Calculated properties

Task: estimate the revTPSS result for rhombohedral AlFeBi2O6 (space group R3, No. 146) (remark: doubtful).
Answer: harmonic mean of the directional hole effective masses 4.758 m0

Task: estimate the GGA-PBEsol result for trigonal Si3P4 (space group P31c, No. 159).
Answer: harmonic mean of the directional hole effective masses 1.413 m0, GH 34.11 GPa, E_Hill 87.05 GPa, stiffness matrix element C11 116.3 GPa and stiffness matrix element C12 44.91 GPa

Task: estimate the PET-OMat-S (machine-learned potential) result for HfNi4Sn (space group F-43m).
Answer: bulk elastic modulus 163 GPa

Q: What does PW91 give for hexagonal Fe5Y (space group P6/mmm, No. 191)?
A: The net magnetic moment μ is 1.5 μB per atom.

Task: estimate the r²SCAN result for rhombohedral AlGa2ScO6 (space group R3, No. 146) (R3 order with 54% unlike pairs) (remark: doubtful: it includes the strain energy of another functional's geometry).
Answer: formation energy -2.8 eV per atom

Q: What does HSE give for α-BiBO (-0.8% uniaxial strain along [001])?
A: The theoretical direct band gap is 5.742 eV.

Q: What does DFT-LDA give for Mn2PBr (space group P3m1)?
A: The net magnetic moment μ is 0.1 μB per atom.

Q: What does r²SCAN give for tetragonal Ti2CaBaO6 (space group P4/mmm, No. 123) (+1.6% uniaxial strain along [110], other dimensions held)?
A: The electron effective mass is 0.63 m0.

Q: What does r²SCAN give for an atomically thin sheet of indium monosulfide (+3.2% uniaxial strain in its plane, at right angles to a shortest lattice vector)?
A: The strain-induced change in total energy is 6.048 meV atom⁻¹ and the uniaxial stress (tension positive) is 1.844 N/m.

Task: estimate the GGA-PBEsol result for tetragonal VBa6SiO10 (space group I-42m, No. 121).
Answer: formation energy -2.8 eV per atom

Q: What does GGA-PBEsol give for zincblende cadmium(II) sulfide (space group F-43m, No. 216) (+0.75% biaxial strain in the (111) plane) (remark: without LO-TO splitting)?
A: The highest phonon wavenumber at q = 0 (without LO–TO splitting) is 231 cm^-1.
Experimentally, CdS (F-43m) has a highest zone-centre phonon of 246 cm⁻¹ (film, 4.1 nm, 100 K, in situ resonant Raman).

Task: estimate the SevenNet-0 (machine-learned potential) result for tetragonal AuLi3O3 (space group P4_2/mnm, No. 136).
Answer: atomic volume 11 Å^3/atom
In the lab, it shows a volume of 10.60 Å³/atom (diffraction).

Q: What does DFT-LDA give for NaCl-type tin antimonide (+1% uniaxial strain along [001]) (remark: without LO-TO splitting)?
A: The highest phonon wavenumber at q = 0 (without LO–TO splitting) is 92 cm^-1.

Q: What does GGA-PBEsol give for orthorhombic Mn2OTe (space group Pmm2, No. 25)?
A: The net magnetic moment μ is 0.0 μB per atom.

Task: estimate the PET-OMat-S+D3(BJ) (machine-learned potential) result for MgZnSe2 (space group R3m) (+1.5% uniaxial strain along [11-20]).
Answer: strain-induced change in total energy 0.976 meV atom⁻¹ and uniaxial stress (tension positive) 0.840 GPa

Q: What does GGA-PBEsol give for tetragonal NbTiS4 (space group I4_1/a, No. 88)?
A: The atomic volume is 18 Å^3/atom.

Q: What does PET-OMat-S (machine-learned potential) give for orthorhombic CoNiB (space group Fmmm, No. 69)?
A: The lowest ω_opt(Γ) (< 0 if imaginary) is 127.7 cm^-1.

Q: What does GGA-PBEsol give for Mn3SnC (space group Pm-3m) (-1% biaxial strain in the (001) plane)?
A: The near-Fermi-level density of states (DOS, window half-width ≈ 0.2 eV) is 0.788 states/eV per atom, the spin polarisation near the Fermi level is -36.87 % and the highest spin moment of any atom is 1.088 Bohr magnetons.
In experiments on Mn3SnC (Pm-3m), the ordered moment is 2.3 μB (for Mn, give or take 0.1, the larger of two different Mn moments, at 6 K, by neutron diffraction, on a powder).

Q: What does GGA-PBEsol give for cubic PbBrI (space group F-43m, No. 216) (at 4 GPa)?
A: The atomic volume is 32 Å^3/atom.

Task: estimate the DFT-LDA result for monoclinic SnGe3SSe3 (space group Pm, No. 6) (-1.5% uniaxial strain along [001]).
Answer: atomic volume 22 Å^3/atom

Q: What does PET-OMat-S (machine-learned potential) give for RuAl5 (space group R-3c)?
A: The lowest ω_opt(Γ) (< 0 if imaginary) is 70.91 cm^-1.

Q: What does GGA-PBEsol give for orthorhombic Mg3Cd3S5Se (space group Pmm2, No. 25)?
A: The density is 4.705 g cm⁻³, the mean NN distance is 2.626 Å, the lattice parameter along the a axis is 3.780 Å, the b-axis length is 5.341 Å, the unit-cell parameter c is 11.35 Å and the mean Mg-site bond distance (CN = 6) is 2.654 Å.

Q: What does WC give for rhombohedral InScO3 (space group R3c, No. 161)?
A: The theoretical bandgap energy is 2.8 eV.

Task: estimate the GGA-PBE result for orthorhombic zirconium titanate (space group Cmmm, No. 65) (-0.8% biaxial strain in the (100) plane).
Answer: lattice parameter along the a axis 6.733 Å, b-axis length 6.725 Å, unit-cell parameter c 3.108 Å, density 4.793 g cm⁻³, mean NN distance 2.002 Å and smallest first-neighbour distance of oxygen 1.980 Å
In the lab, unstrained ZrTiO4 (orthorhombic, Pbcn) shows a density of 5.15 g/cm³ (theoretical density from unit cell).